With PET-OMat-S (machine-learned potential), we obtain for Cu3Au-type PtNi₃ (with the lattice vectors of MnNi₃) a G_Hill of 115.6 GPa, a polycrystalline Young's modulus (Hill) of 305.5 GPa, an elastic stiffness c11 of 379.4 GPa, an elastic stiffness c12 of 237.3 GPa and an elastic stiffness c44 of 160.3 GPa.
With PET-OMAD-S (machine-learned potential), we obtain for the lithium copper sulfide LiCuS [F4̄3m] a G_Hill of 45.03 GPa, a polycrystalline Young's modulus (Hill) of 112.7 GPa, an elastic stiffness c11 of 122.6 GPa, an elastic stiffness c12 of 52.27 GPa and an elastic stiffness c44 of 53.14 GPa.
With MACE-MPA-0 (machine-learned potential), we obtain for the cadmium vanadium oxide CdVO₃ [Cmcm] a G_Hill of 11.13 GPa, a polycrystalline Young's modulus (Hill) of 32.01 GPa, a VRH Poisson's ratio of 0.437, a polycrystalline P-wave velocity of 4.926 km/s, a transverse elastic wave velocity in the polycrystal of 1.644 km/s and a Debye temperature from elastic constants of 216.4 K.
With r²SCAN+rVV10, we obtain for cubic RbCdCl₃ [Pm3̄m] a G_Hill of 16.78 GPa, a polycrystalline Young's modulus (Hill) of 43.95 GPa, an elastic stiffness c11 of 71.91 GPa, an elastic stiffness c12 of 21.80 GPa and an elastic stiffness c44 of 12.76 GPa.
Calculations on Pb4 S1 Se3 [Pm3̄m] with optB88-vdW yield a G_Hill of 28.26 GPa, a polycrystalline Young's modulus (Hill) of 71.45 GPa, an elastic stiffness c11 of 125.1 GPa, an elastic stiffness c12 of 13.21 GPa and an elastic stiffness c44 of 17.21 GPa.
With PET-MAD-S 1.6+D3(BJ) (machine-learned potential), we obtain for Ga4 S1 Se2 Te1 [P3m1] a G_Hill of 19.99 GPa, a polycrystalline Young's modulus (Hill) of 49.56 GPa, an elastic stiffness c11 of 93.50 GPa, an elastic stiffness c12 of 24.46 GPa, an elastic stiffness c13 of 10.35 GPa and an elastic stiffness c33 of 38.89 GPa.
Calculations on Pt7NiGe3Si5 [Pm] with MACE-MPA-0 (machine-learned potential) yield a G_Hill of 58.72 GPa, a polycrystalline Young's modulus (Hill) of 158.0 GPa, a VRH Poisson's ratio of 0.345, a polycrystalline P-wave velocity of 4.556 km/s, a transverse elastic wave velocity in the polycrystal of 2.215 km/s and a Debye temperature from elastic constants of 297.4 K.
With PBEsol, we obtain for the lithium silver fluoride LiAgF₂ [R3̄m] a G_Hill of 15.16 GPa, a polycrystalline Young's modulus (Hill) of 42.28 GPa, an elastic stiffness c11 of 96.40 GPa, an elastic stiffness c12 of 37.47 GPa and an elastic stiffness c13 of 32.79 GPa.
Calculations on InAlSb2 [R3m] with PET-OMat-S (machine-learned potential) yield a G_Hill of 21.58 GPa, a polycrystalline Young's modulus (Hill) of 55.54 GPa, an elastic stiffness c11 of 77.01 GPa, an elastic stiffness c12 of 29.49 GPa, an elastic stiffness c13 of 24.00 GPa and an elastic stiffness c33 of 81.54 GPa.
Calculations on the zinc tin telluride ZnSn₃Te₄ [Pm3̄m] with PBE yield a G_Hill of 24.78 GPa, a polycrystalline Young's modulus (Hill) of 62.15 GPa, an elastic stiffness c11 of 109.8 GPa, an elastic stiffness c12 of 8.21 GPa, an elastic stiffness c44 of 14.63 GPa and a VRH Poisson's ratio of 0.254.
Calculations on As1 Ga2 P1 [P4̄m2] (with the lattice vectors of In₂PAs) with LDA (remark: doubtful) yield a G_Hill of 32.71 GPa, a polycrystalline Young's modulus (Hill) of 66.09 GPa, an elastic stiffness c11 of 68.69 GPa, an elastic stiffness c12 of -5.08 GPa, an elastic stiffness c13 of 3.78 GPa and an elastic stiffness c33 of 60.06 GPa.
Calculations on the cesium scandium molybdenum oxide CsScMo₂O₈ [P3̄m1] with PBE yield a G_Hill of 15.10 GPa, a polycrystalline Young's modulus (Hill) of 37.21 GPa, an elastic stiffness c11 of 75.37 GPa, an elastic stiffness c12 of 32.43 GPa and an elastic stiffness c13 of 9.58 GPa.
With MACE-MPA-0 (machine-learned potential), we obtain for intermetallic LiCdGa₂ [P2/m] a G_Hill of 5.54 GPa, a polycrystalline Young's modulus (Hill) of 15.84 GPa, a VRH Poisson's ratio of 0.428, a polycrystalline P-wave velocity of 2.755 km/s, a transverse elastic wave velocity in the polycrystal of 0.977 km/s and a Debye temperature from elastic constants of 125.0 K.
With MACE-MPA-0 (machine-learned potential), we obtain for As2 In4 P1 Sb1 [Pmm2] a G_Hill of 20.26 GPa, a polycrystalline Young's modulus (Hill) of 53.70 GPa, a VRH Poisson's ratio of 0.325, a H_V (empirical estimate) of 3.059 GPa, a polycrystalline P-wave velocity of 3.880 km/s and a transverse elastic wave velocity in the polycrystal of 1.974 km/s.
Calculations on wurtzite GaN [P6₃mc] with MACE-MPA-0+D3(BJ) (machine-learned potential) yield a G_Hill of 100.3 GPa, a polycrystalline Young's modulus (Hill) of 249.4 GPa, an elastic stiffness c11 of 313.6 GPa, an elastic stiffness c12 of 112.4 GPa, an elastic stiffness c13 of 62.51 GPa and an elastic stiffness c33 of 357.9 GPa. In the lab, it shows a shear modulus of 118 GPa, a Young's modulus of 294 GPa, a C11 of 390 GPa (298 K), a C12 of 145 GPa (wurtzite), a C13 of 92 GPa (wurtzite, single crystal, 303 K, resonant ultrasound spectroscopy with laser-Doppler interferometry) and a C33 of 398 GPa (single crystal, 300 K).
With PET-OMat-S (machine-learned potential), we obtain for intermetallic IrCu₃ [I4/mmm] a G_Hill of 52.03 GPa, a polycrystalline Young's modulus (Hill) of 142.4 GPa, an elastic stiffness c11 of 212.5 GPa, an elastic stiffness c12 of 168.1 GPa, an elastic stiffness c13 of 164.0 GPa and an elastic stiffness c33 of 208.9 GPa.
Calculations on HfTiS4 [P-3m1] with r²SCAN+D3(BJ)-ATM yield a G_Hill of 27.37 GPa, a polycrystalline Young's modulus (Hill) of 66.34 GPa, an elastic stiffness c11 of 151.6 GPa, an elastic stiffness c12 of 29.32 GPa and an elastic stiffness c13 of 7.84 GPa.
Calculations on intermetallic VMoZn₆ [P4/mmm] with PET-MAD-S 1.6 (machine-learned potential) yield a G_Hill of 77.02 GPa, a polycrystalline Young's modulus (Hill) of 193.8 GPa, an elastic stiffness c11 of 203.6 GPa, an elastic stiffness c12 of 100.2 GPa, an elastic stiffness c13 of 98.87 GPa and an elastic stiffness c33 of 199.9 GPa.
Calculations on PdPtGeSi [Pm] with MACE-MPA-0 (machine-learned potential) yield a G_Hill of 51.67 GPa, a polycrystalline Young's modulus (Hill) of 138.5 GPa, a VRH Poisson's ratio of 0.340, a polycrystalline P-wave velocity of 4.488 km/s, a transverse elastic wave velocity in the polycrystal of 2.209 km/s and a Debye temperature from elastic constants of 294.5 K.
Calculations on As1 Na1 Se2 [R3̄m] with r²SCAN yield a G_Hill of 29.63 GPa, a polycrystalline Young's modulus (Hill) of 73.01 GPa, an elastic stiffness c11 of 99.12 GPa, an elastic stiffness c12 of 22.59 GPa and an elastic stiffness c13 of 25.22 GPa.
With PET-OMAD-S (machine-learned potential), we obtain for Ge6 S5 Se1 [P3̄m1] a G_Hill of 36.39 GPa, a polycrystalline Young's modulus (Hill) of 92.98 GPa, an elastic stiffness c11 of 117.0 GPa, an elastic stiffness c12 of 36.60 GPa, an elastic stiffness c13 of 56.04 GPa and an elastic stiffness c33 of 95.45 GPa.
With LDA, we obtain for rocksalt SnTe a G_Hill of 33.23 GPa, a polycrystalline Young's modulus (Hill) of 82.06 GPa, an elastic stiffness c11 of 149.7 GPa, an elastic stiffness c12 of 2.47 GPa, an elastic stiffness c44 of 18.24 GPa and a VRH Poisson's ratio of 0.235. As measured, it has a shear modulus of 20.8 GPa (isotropic average of measured elastic constants), a Young's modulus of 51.2 GPa (ultrasonic pulse echo), a C11 of 109.3 GPa (298 K), a C12 of 7.5 GPa (298 K), a C44 of 11.72 GPa (298 K) and a Poisson's ratio of 0.3 (ultrasonic pulse echo).
Calculations on intermetallic BaZrNi₈Sn₂ [Cmmm] with MACE-MPA-0 (machine-learned potential) yield a G_Hill of 46.47 GPa and a polycrystalline Young's modulus (Hill) of 123.5 GPa.
With PBEsol, we obtain for zinc-blende GaSb [F-43m] a G_Hill of 30.37 GPa, a polycrystalline Young's modulus (Hill) of 75.93 GPa, an elastic stiffness c11 of 79.69 GPa, an elastic stiffness c12 of 36.08 GPa, an elastic stiffness c44 of 37.92 GPa and a VRH Poisson's ratio of 0.250. In the lab, it shows a shear modulus of 34.2 GPa (isotropic average of measured elastic constants), a Young's modulus of 76 GPa (cubic, 298 K), a C11 of 88.3 GPa (300 K), a C12 of 40 GPa, a C44 of 43.2 GPa (ZnS type, single crystal, adiabatic) and a Poisson's ratio of 0.3 (sphalerite).